Formula	Symmetry	Case	Functional	Remark	Result	experimental value
ordered Mo0.5W0.5O2	No. 187	-	revTPSS	-	hole effective mass m_h* harmonically averaged over directions 0.496 m0	-
Mn1 P3 Sr3	No. 64	-	PBE	-	largest local magnetic moment (spin contribution) 2.880 μ_B	-
Ge1 Se1 Sn2 Te2	No. 156	-	r2SCAN	-	calculated E_gap 0.23 eV	-
Al2 As3 Ga1	No. 44	-	mBJ	doubtful	conduction-band effective mass 0.39 m0	-
Hg2SSe	Pmn21	-	PBEsol	-	energy per atom referenced to the Cm atomic arrangement -1.095 meV per atom	-
damiaoite (PtIn2)	-	biaxially strained by -2% in the (001) plane	PBEsol	-	N(E) within ~0.2 eV of E_F 0.376 states/eV per atom; mean magnitude of the group velocity on the Fermi surface 11.31 10⁵ m/s; strain energy E_s 6.800 meV per atom; average in-plane stress (tensile positive) -2.537 GPa	-
ordered Mo0.5W0.5S2	-	nanosheet	PBEsol	-	calculated E_gap 1.81 eV	-
delta-WN	P-6m2	-	PBEsol	-	N(E) within ~0.2 eV of E_F 0.512 states/eV per atom; mean magnitude of the group velocity on the Fermi surface 7.063 10⁵ m/s	-
titanium monoaluminide (TiAl)	No. 187	-	LDA	-	N(E) within ~0.2 eV of E_F 1.226 states/eV per atom; mean magnitude of the group velocity on the Fermi surface 2.981 10⁵ m/s	-
S8 Sn3 V1	No. 166	-	PBE	-	calculated E_gap 0.00 eV	-
Bi2 Fe1 La1 O6	No. 146	under 20 GPa pressure	BLYP	-	calculated E_gap 0.88 eV	-
Al1 B1 N2	No. 187	-	PBEsol0	-	calculated E_gap 4.22 eV	-
alpha-dimanganese trioxide	No. 206	-0.75% axial strain in the [001] direction	PBEsol	-	largest local magnetic moment (spin contribution) 3.276 μ_B; strain energy E_s 0.324 meV per atom; uniaxial stress σ (positive in tension) -1.324 GPa	unstrained Mn2O3 (Pbca): ordered moment 3.1 μB (for Mn, 2 K, neutron powder diffraction)
Zr2MoN3	Immm	-	MACE-MPA-0 (machine-learned potential)	-	G_Hill 80.35 GPa; isotropic Young's modulus in the Voigt–Reuss–Hill (VRH) scheme 217.6 GPa; ν_H 0.354; longitudinal wave velocity of the polycrystalline aggregate 6.825 km s⁻¹; shear sound speed (polycrystalline) 3.244 km s⁻¹; Debye characteristic temperature from elastic data 479.8 K	-
CdHgZnSe3	P3m1	-	PET-OMat-S (machine-learned potential)	without LO-TO splitting	highest optical phonon frequency at Γ 203 cm⁻¹	-
Cd2 I1 P1	No. 156	+1% axial strain in the [11-20] direction	PBEsol	-	strain energy E_s 0.394 meV per atom; uniaxial stress σ (positive in tension) 0.461 GPa	-